Within r2SCAN meta-GGA, Al4La3Ge2 (P-62m) (remark: doubtful) is found to have a resistivity at 300 K of 55.2 μΩ cm. Within DFT-LDA, Zn5Au (P-62m) is found to have a density of states within about 0.2 eV of the Fermi level of 0.165 states/eV per atom. Within GFN1-xTB (tight binding), 3R-MoSe2 (R3m) (+1.5% uniaxial strain along [11-20]) (remark: without LO-TO splitting) is found to have a highest zone-center phonon of 288 cm-1. In the lab, MoSe2 (monolayer, P63/mmc) shows a highest zone-centre phonon of 355.1 cm⁻¹ (monolayer, 4 K, near-resonant Raman). Zn2PdLaCa (Imm2) (biaxially strained by +2.4% in the (100) plane, cell otherwise fixed) was studied in r2SCAN meta-GGA, where its density of states within about 0.2 eV of the Fermi level equals 0.675 states/eV per atom, its energy relative to the unstrained cell equals 9.856 meV/atom and its mean in-plane stress, positive in tension equals 2.704 GPa.